* Cu$_2$HgSiTeS$_3$ (Cm): DFT (r2SCAN) net magnetization 0.00 Bohr magnetons per atom
* Rb$_2$CaF$_4$ (I4/mmm): r2SCAN+rVV10 net magnetization 0.00 Bohr magnetons per atom
* V$_5$Cr (P$\bar{3}$m1), double counting: fixed, bands: pbesol, kelvin: 600: PBEsol+DMFT at 600 K with a fixed double counting, paramagnetic DMFT-calculated electronic gap of the paramagnet 0.0 eV, DMFT mass renormalization 1.30, DMFT-calculated electronic heat capacity coefficient per f.u. 28.3 mJ/(mol K²), largest PM-state long-lived site magnetic moment along one axis calculated with DMFT 0.33 μB, maximum instantaneous local moment along a single axis (DMFT) 2.04 μB
* Ti$_5$Te$_8$ (C2/m): r2SCAN+rVV10 net magnetization 0.00 Bohr magnetons per atom
* Tb$_2$W$_2$C$_3$ (C2/m), (10$\bar{1}$) slab: DFT (r2SCAN) surface energy per unit area 2.27 J m⁻²
* NaAsTe$_2$ (C2/c), reaction: release_Te: the RPA on a reaction (on r2SCAN's orbitals) RPA energy change for loss of Te as the solid element 0.02 eV per Te atom
* thorium(IV) nitride (Th$_3$N$_4$) (R$\bar{3}$m): DFT (r2SCAN) net magnetization 0.00 Bohr magnetons per atom
* A15 niobium-tin (Pm$\bar{3}$n): DFT (r2SCAN) V/N 18.6 A^3/atom [experiment: volume 18.49 Å³/atom (diffraction)]
* Ti$_5$Fe$_4$Sb$_4$ (R3m): DFT (r2SCAN) ρ 7.18 g/cm^3, E$_{hull}$ (compound itself excluded from the hull) 102 meV atom⁻¹, cohesive energy E$_c$ 4.32 eV atom⁻¹, electronic DOS g(E$_F$) 0.39 per eV per atom
* Ta$_5$N$_6$ (P6$_3$/mcm), compare: mixture: BEEF-vdW energy of formation ΔE$_f$ at the BEEF-vdW level -1.036 eV atom⁻¹, BEEF-vdW ensemble spread in E$_{form}$ 0.210 eV atom⁻¹, ensemble error estimate for the energy with respect to the mixture of competing phases 39 meV atom⁻¹, share of ensemble functionals that energetically favor it over the mixture of competing phases 40 %
* Ba$_4$OF$_6$ (P$\bar{4}$2m): DFT (r2SCAN) V/N 21.4 A^3/atom
* Ba$_2$NiUO$_6$ (Fm$\bar{3}$m): r2SCAN+U (remark: the magnetic order is undecided) maximum local magnetic moment 1.69 μB, μ$_{0M}$ 0.16 T, min(E$_{non}$-FM) − E$_{FM}$ 0.0 meV per magnetic atom